According to GW (G0W0 from PBE), NaCl-type calcium monotelluride has a theoretical bandgap of 2.65 eV. As measured, it has an optical gap of 4.1 eV. According to DFT-r2SCAN, Mg6SeSTe4 in P3 has a directional harmonic mean hole mass ⟨1/mh*⟩⁻¹ of 0.540 mₑ. According to DFT (LDA), A15 V₃As in Pm3̄n has a cell volume per atom of 12.4 Å3/atom. At the r²SCAN+D3(BJ) level, monoclinic Mo₄S₃Se₄Te in Cm (under uniaxial strain of -1.6% in the [010] direction) (remark: doubtful) shows an electron effective mass of 0.62 mₑ. At the PBE+D3(BJ) level, tetragonal PF₄I in P4/nmm shows a cell volume per atom of 20.4 Å3/atom. At the DFT-HSE06 level, hexagonal W₃MoS₈ in P6̄m2 shows a theoretical bandgap of 1.30 eV. When Mo0.25W0.75S2 (alloy, P63/mmc) is measured, the band gap is 2.27 eV (1 layer, 300 K, scanning tunnelling spectroscopy). According to MACE-MPA-0 (machine-learned potential), Ca2CoAg in P4/mmm has a cell volume per atom of 22.9 Å3/atom. According to DFT-PBEsol, orthorhombic CdZn₄SSe₄ in Imm2 (+2.4% shear, axes [001] and [100]) has an electron effective mass of 0.09 mₑ. According to DFT-PBE, orthorhombic Hf₃ZrCN₃ in Pmm2 (biaxially strained by -1% in the (001) plane) has a density of states within about 0.2 eV of the Fermi energy of 0.281 states/eV per atom, an energy difference ΔE with respect to the unstrained lattice of 4.009 meV/atom and a direction-averaged in-plane stress σip (positive for tension) of -5.564 GPa. At the DFT-PBE level, AgCuO4 in Amm2 (at 7.5 GPa) shows a cell volume per atom of 10.1 Å3/atom. At the DFT-PBEsol level, an ultrathin sheet of WMoTe₄ (-1.2% in-plane biaxial strain) shows a mean nearest-neighbor separation of 2.696 Å, a geometric thickness (center to center of the outermost atoms) of 3.646 Å, a shortest W–X distance (X in the first shell) of 2.699 Å and a longest center-to-vertex distance in the W coordination polyhedron of 2.701 Å. According to MACE-MPA-0 (machine-learned potential), hexagonal Mg₂Pt in P6₂22 has a formation enthalpy of -0.68 eV/atom. Experiment gives Mg2Pt (I4/mcm) a formation enthalpy of -195.6 kJ/mol (powder, 298 K, solution calorimetry in tin). According to DFT-PBEsol, zinc-blende ZnSe in F-43m (+1.2% biaxial strain in the (001) plane) has a directional harmonic mean hole mass ⟨1/mh*⟩⁻¹ of 0.221 mₑ, an energy difference ΔE with respect to the unstrained lattice of 1.427 meV/atom and a direction-averaged in-plane stress σip (positive for tension) of 0.910 GPa. Experimentally, unstrained ZnSe (F-43m) has a hole mass of 0.6 m_e (density-of-states). According to DFT-PBEsol, orthorhombic SnSi₃CGe₃ in Amm2 (under uniaxial strain of +1% in the [010] direction) has a cell volume per atom of 18.4 Å3/atom. At the DFT-PBEsol level, trigonal CdHgS₂ in P3m1 (under uniaxial strain of +1% in the [112̄0] direction) shows a mean ε_trans of -0.372 %. At the DFT-PBE level, MgZnO2 in R-3m shows a cell volume per atom of 9.9 Å3/atom. According to PET-OMat-S (machine-learned potential), Pb2Si3C3Sn2 in R3m (at 12 GPa) has a cell volume per atom of 16.5 Å3/atom. At the DFT (LDA) level, triclinic ScAlGa₆O₁₂ in P1 (biaxially strained by +1.5% in the (001) plane) shows a theoretical bandgap of 2.16 eV. According to DFT-PBEsol, trigonal ZrMoN₂ in P3̄m1 has a cell volume per atom of 10.9 Å3/atom. At the DFT-PBEsol level, PtAuIn4 in R-3m (+1.5% biaxial strain in the (0001) plane) shows a cell volume per atom of 22.6 Å3/atom. At the DFT-r2SCAN level, orthorhombic sodium cobalt oxide in Pmmn shows a density of states within about 0.2 eV of the Fermi energy of 0.501 states/eV per atom and a spin polarization near EF of -57.03 %. At the MACE-MPA-0 (machine-learned potential) level, cubic LiPb in Fd3̄m shows a cell volume per atom of 25.8 Å3/atom. When LiPb (R-3m) is measured, the volume is 22.21 Å³/atom (diffraction). At the DFT-PBEsol level, beta-trisilicon tetranitride (biaxially strained by -1% in the (101̄0) plane) shows a theoretical bandgap of 4.36 eV. As measured, unstrained Si3N4 (amorphous) has a band gap of 4.8 eV (photoelectron spectroscopy). According to PET-OMAD-S (machine-learned potential), orthorhombic PTaO₄ in Cmmm has a cell volume per atom of 9.5 Å3/atom. According to DFT-PBEsol, orthorhombic YCuOS in Pmm2 (biaxially strained by +2.4% in the (001) plane) (remark: without LO-TO splitting) has a top zone-centre optical mode of 422 1/cm. At the rVV10 level, NbSSe in R3m shows a formation enthalpy of -0.98 eV/atom. According to AM05, monoclinic YScSi₂O₇ in C2/c (ordered, space group C2, 33% unlike pairs) (remark: doubtful: it includes the strain energy of another functional's geometry) has a formation enthalpy of -3.18 eV/atom. At the DFT-PBEsol level, trigonal GaAlN₂ in P3m1 (ordered, space group P3m1, 50% unlike pairs) shows an E − E(P3m1 order, 25% unlike pairs) of 1.651 meV/atom. At the PET-OMAD-S (machine-learned potential) level, tetragonal GaBP₂ in P4̄m2 shows a VRH shear modulus G of 70.77 GPa, an isotropic Young's modulus in the Voigt–Reuss–Hill (VRH) scheme of 176.1 GPa, an elastic constant C11 of 217.8 GPa, an elastic constant C12 of 46.89 GPa, an elastic constant C13 of 74.35 GPa and an elastic constant C33 of 206.1 GPa. At the PBE+D3(BJ) level, B3 magnesium selenide shows a static dielectric constant ε0 of 7.0. According to RPBE+D3, PbGeP2 in P3m1 (remark: doubtful: the gap is so narrow that the bands may be inverted) has an electron effective mass of 0.12 mₑ. At the r²SCAN+rVV10 level, an ultrathin sheet of VSnS₂Se₂ shows a density of states within about 0.2 eV of the Fermi energy of 0.416 states/eV per atom, a spin polarization near EF of 63.14 % and a largest single-site spin moment (m_max) of 1.296 Bohr magnetons.